Computed values

Calculations on Mn₂Cl₅ (No. 4) with r2SCAN+U yield a computed smallest direct gap of 0.79 eV.
With hybrid DFT (HSE06), we obtain for Cs2AgSbF6 (Fm-3m) a computed smallest direct gap of 4.55 eV.
With PBE+U, we obtain for Li3Fe2O5 (C2/m) a computed smallest direct gap of 0.74 eV.
With hybrid DFT (HSE06), we obtain for potassium hypophosphite (No. 15) a computed smallest direct gap of 6.73 eV.
Calculations on Be₂GeSiN₄ (No. 82) with r2SCANh yield a computed smallest direct gap of 4.88 eV, a mass density of 4.18 g cm⁻³ and an energy above the lowest-energy combination of other phases of 7 meV/atom.
Calculations on hexagonal sodium phosphide (No. 194) with hybrid DFT (HSE06) yield a computed smallest direct gap of 1.10 eV, a mass density of 1.80 g cm⁻³ and an energy above the lowest-energy combination of other phases of -151 meV/atom. Experiment gives it a density of 1.74 g/cm³ (hexagonal, calculated density).
Calculations on Ti2ON2 (C2/c) with hybrid DFT (HSE06) yield a computed smallest direct gap of 2.21 eV and a mass density of 4.54 g cm⁻³.
With hybrid DFT (HSE06), we obtain for Mg₂HgF₆ (No. 31) a computed smallest direct gap of 3.88 eV.
With hybrid DFT (HSE06), we obtain for B₃PS₆ (No. 146) a computed smallest direct gap of 2.91 eV.
With hybrid DFT (HSE06), we obtain for BGGSe (No. 1) a computed smallest direct gap of 2.87 eV. In experiments on BaGa2GeSe6 (alloy, R3), the band gap is 2.22 eV.
With DFT (r2SCAN), we obtain for stannite-type CZTS a computed smallest direct gap of 0.34 eV.
With hybrid DFT (HSE06), we obtain for ordered K₁.₅Li₁.₅As (No. 166) a computed smallest direct gap of 1.73 eV.
Calculations on Tl₃InF₆ (No. 225) with hybrid DFT (HSE06) yield a computed smallest direct gap of 3.94 eV, a mass density of 6.67 g cm⁻³ and an energy above the lowest-energy combination of other phases of 45 meV/atom.
With hybrid DFT (HSE06), we obtain for Ba₂SrWO₆ (No. 87) a computed smallest direct gap of 4.45 eV.
Calculations on Lu₂WO₆ (No. 70) with hybrid DFT (HSE06) yield a computed smallest direct gap of 4.49 eV.
Calculations on cadmium sulfate (No. 63) with hybrid DFT (HSE06) yield a computed smallest direct gap of 5.34 eV, a mass density of 4.29 g cm⁻³ and an energy above the lowest-energy combination of other phases of -79 meV/atom. Measurements on CdSO4 (orthorhombic, Pmn21) find a density of 4.691 g/cm³.
Calculations on rhombohedral bismuth ferrite with hybrid DFT (HSE06) yield a computed smallest direct gap of 3.57 eV and a mass density of 8.27 g cm⁻³. When BiFeO3 (R3c) is measured, the density is 8.31 g/cm³ (polycrystal, pycnometer).
Calculations on cubic BaSnO3 (Pm-3m) with hybrid DFT (HSE06) yield a computed smallest direct gap of 3.08 eV. As measured, it has a smallest direct gap of 3.57 eV (cubic perovskite, single crystal, 300 K, STEM-EELS).
Calculations on MgBe2H6 (C2) with hybrid DFT (HSE06) yield a computed smallest direct gap of 6.68 eV, a mass density of 0.95 g cm⁻³ and an energy above the lowest-energy combination of other phases of 20 meV/atom.
Calculations on scheelite hafnium germanate with hybrid DFT (HSE06) yield a computed smallest direct gap of 6.40 eV, a mass density of 8.46 g cm⁻³ and an energy above the lowest-energy combination of other phases of -17 meV/atom.
Calculations on BaCa₂F₆ (No. 164) with hybrid DFT (HSE06) yield a computed smallest direct gap of 8.98 eV, a mass density of 3.90 g cm⁻³ and an energy above the lowest-energy combination of other phases of 50 meV/atom.
Calculations on Na2PbHfSi2O8 (P-3m1) with hybrid DFT (HSE06) yield a computed smallest direct gap of 5.42 eV, a mass density of 5.73 g cm⁻³ and an energy above the lowest-energy combination of other phases of 62 meV/atom.
Calculations on LaAu₅O₈ (No. 82) with DFT (r2SCAN) yield a computed smallest direct gap of 0.94 eV.
With hybrid DFT (HSE06), we obtain for MgS (F-43m) a computed smallest direct gap of 4.59 eV.
With hybrid DFT (HSE06), we obtain for K₂Pb₂Se₃ (No. 15) a computed smallest direct gap of 1.98 eV.
With hybrid DFT (HSE06), we obtain for LiLuGeO₄ (No. 63) a computed smallest direct gap of 5.04 eV.
Calculations on MnSnI₄ (No. 12) with r2SCAN+U+rVV10 yield a computed smallest direct gap of 2.28 eV.
Calculations on Li₂TlBO₄ (No. 121) with DFT (r2SCAN) yield a computed smallest direct gap of 1.95 eV.
Calculations on KMnAlAs2 (I-4m2) with DFT (r2SCAN) yield a computed smallest direct gap of 1.40 eV.
With r2SCANh, we obtain for La₂WH₆ (No. 225) a computed smallest direct gap of 1.30 eV and a mass density of 7.03 g cm⁻³.
Calculations on CsScHfO4 (P21/m) with hybrid DFT (HSE06) yield a computed smallest direct gap of 5.50 eV.
Calculations on SrGe(BO₃)₂ (No. 148) with hybrid DFT (HSE06) yield a computed smallest direct gap of 6.84 eV.